First-principles data

With BEEF-vdW, we obtain for C$_7$H$_3$IN$_4$ (P2$_1$) a calculated E$_g$ (direct) of 2.741 eV.
Calculations on BaAu$_2$HfTe$_4$ (I222) with optB86b-vdW yield a calculated E$_g$ (direct) of 1.376 eV.
Calculations on ordered ZrPtSn$_{0.25}$Ge$_{0.25}$Si$_{0.5}$ (Pm) with HSE06 yield a calculated E$_g$ (direct) of 1.544 eV and a hole effective mass (harmonic mean over directions) of 0.411 m_e.
Calculations on SiO$_2$ (P6$_3$22) with BLYP yield a calculated E$_g$ (direct) of 5.794 eV. Experimentally, SiO2 (P42/mnm) has an optical gap of 8.75 eV (single crystal, 290 K, optical absorption threshold).
Calculations on XeCl4 (I4/m) (at 4 GPa) with RS-DDH+SOC yield a calculated E$_g$ (direct) of 4.077 eV.
With HSE06, we obtain for SrBi$_2$O$_6$ (P$\bar{3}$1m) (uniaxial strain ∥ [11$\bar{2}$0]: +2%) a calculated E$_g$ (direct) of 2.738 eV and an optical transition energy (median) of 8.577 eV.
With r2SCAN, we obtain for double perovskite Ba2MgUO6 (+2% biaxial strain in the (111) plane) a calculated E$_g$ (direct) of 2.283 eV.
Calculations on PbFCl-type CaFCl with HSE06 yield a calculated E$_g$ (direct) of 7.306 eV.